- NH$_{4}$Ga$_{4}$F$_{12}$ [I$\bar{4}$3m, no. 217]: r²SCAN net magnetic moment μ 0.0 Bohr magnetons per atom
- PtNiS$_{2}$Cl$_{2}$ [P$\bar{3}$m1, no. 164]: r²SCAN+rVV10 mean atomic volume 20 Å³/atom
- MnZn$_{2}$S$_{3}$ [Imm2, no. 44]: r²SCAN largest site-resolved magnetic moment 4.16 μB, saturation magnetization 0.00 T, E(lowest non-FM order) − E(FM) -63 meV per magnetic atom
- chalcopyrite CdSnP2 [I-42d]: HSE calculated bandgap energy 1.1 eV; vs measured: band gap 1.17 eV
- AlGaSiO$_{4}$ [Pna2$_{1}$, no. 33]: HSE calculated E$_{g}$^dir 4.06 eV, calculated band gap with SOC 3.80 eV
- SiPS [Pnma, no. 62], temperature: 300: Boltzmann equation in PET-MAD, on a structure that the potential relaxed and DFT didn't average κ$_{L}$ at room temperature (MLIP, BTE) 17.27 W/m-K, BTE-calculated κ$_{latt}$ in the direction of easiest heat flow at room temperature (ML interatomic potential) 37.99 W/m-K, lowest directional lattice thermal conductivity at room temperature from the Boltzmann transport equation with a machine-learning interatomic potential 4.84 W/m-K, ratio of κ$_{L}$ along the most conductive direction to that along the least conductive at room temperature (Boltzmann transport, ML interatomic potential) 7.85, isotopically pure mean κ$_{L}$ at room temperature (MLIP, BTE) 17.58 W/m-K, phonon ⟨Γ/ω⟩ at room temperature (MLIP, BTE) 0.55 %
- YGe3 [Cmcm]: r²SCAN+rVV10 net magnetic moment μ 0.0 Bohr magnetons per atom
- ScAuSi [F-43m]: r²SCAN rigidity modulus 44 GPa, modulus of elasticity in tension 116 GPa
- Pd$_{3}$CuO$_{4}$ [Pnnm, no. 58], temperature: 300: Boltzmann equation in PET-OMat, on a structure that the potential relaxed and DFT didn't average κ$_{L}$ at room temperature (MLIP, BTE) 35.05 W/m-K, BTE-calculated κ$_{latt}$ in the direction of easiest heat flow at room temperature (ML interatomic potential) 39.13 W/m-K, lowest directional lattice thermal conductivity at room temperature from the Boltzmann transport equation with a machine-learning interatomic potential 31.88 W/m-K, ratio of κ$_{L}$ along the most conductive direction to that along the least conductive at room temperature (Boltzmann transport, ML interatomic potential) 1.23, isotopically pure mean κ$_{L}$ at room temperature (MLIP, BTE) 37.30 W/m-K, phonon ⟨Γ/ω⟩ at room temperature (MLIP, BTE) 0.68 %
- RuGd$_{2}$N$_{3}$ [Immm, no. 71]: r²SCAN largest site-resolved magnetic moment 6.86 μB, saturation magnetization 1.92 T, spin polarization ratio at the Fermi energy (absolute value) 40 %, E(lowest non-FM order) − E(FM) 11 meV per magnetic atom
- Sr3LuBi3 [P213], temperature: 300: Boltzmann equation in r²SCAN+rVV10 lattice thermal conductivity (κ$_{xx}$ + κ$_{yy}$ + κ$_{zz}$)/3 at room temperature (r2SCAN, BTE) 0.62 W/m-K, lowest directional κ$_{L}$ at room temperature (r2SCAN, phonon BTE) 0.62 W/m-K, ratio of largest to smallest principal lattice thermal conductivity at room temperature from the phonon Boltzmann equation at the r²SCAN level 1.00, mean relative spectral width of the phonon modes at room temperature from Boltzmann transport theory at the r²SCAN level 2.00 %, r2SCAN BTE coherent share of κ$_{lat}$ at room temperature 25.56 %
- Cs6Cr7Te10 [Amm2], (140) surface: r²SCAN γ$_{surf}$ 0.2 J m⁻²
- Tl2TiW2Se6 [P-62m]: r²SCAN+rVV10 (remark: without spin-orbit coupling) calculated bandgap energy 0.1 eV
- Mn2Si13C11N4 [Cmc21]: r²SCAN rigidity modulus 154 GPa, modulus of elasticity in tension 374 GPa
- GaSc$_{4}$Ge$_{3}$O$_{4}$ [P$\bar{4}$m2, no. 115], (1 0 3) slab: r²SCAN γ$_{surf}$ 1.0 J m⁻²
- ordered Sn$_{0.125}$Ge$_{0.875}$Te [R3m, no. 160]: r²SCAN+rVV10 frequency of the lowest-lying optical mode 51 cm⁻¹, ω$_{max}$(Γ) with LO–TO splitting 181 cm⁻¹
- WSr$_{3}$O$_{6}$ [I4$_{1}$/a, no. 88]: r²SCAN+U rigidity modulus 52 GPa, modulus of elasticity in tension 134 GPa
- Sb$_{2}$SeS$_{2}$ [Pnma, no. 62]: r²SCAN+rVV10, without spin-orbit coupling, over all directions electron band mass 0.40 mₑ
- Ca$_{2}$AgNi$_{2}$V$_{2}$O$_{12}$As [P2$_{1}$/c, no. 14]: r²SCAN+U ΔE$_{f}$ -2.1 eV per atom
- BaWO3F2 [P21]: HSE (remark: without LO-TO splitting) highest phonon wavenumber at q = 0 (without LO–TO splitting) 994 cm⁻¹
- NbTiPbBaO$_{6}$ [F$\bar{4}$3m, no. 216], (2 1 1) slab: r²SCAN γ$_{surf}$ 1.2 J m⁻²
- Al$_{4}$Zr$_{8}$C$_{11}$ [R$\bar{3}$m, no. 166]: r²SCAN ρ 5.57 g/cc, energy above the convex hull of competing phases 24 meV/atom, cohesive energy per atom 7.01 eV per atom, electronic DOS g(E$_{F}$) 0.13 per eV per atom
- GaNi$_{8}$Co$_{7}$ [Cmmm, no. 65]: r²SCAN net magnetic moment μ 1.1 Bohr magnetons per atom
- Ba$_{2}$PI [R$\bar{3}$m, no. 166]: r²SCAN+rVV10 ρ 4.50 g/cc, energy above the convex hull of competing phases -84 meV/atom, cohesive energy per atom 4.07 eV per atom; vs measured: density 4.48 g/cm³ (anti-α-NaFeO2 type)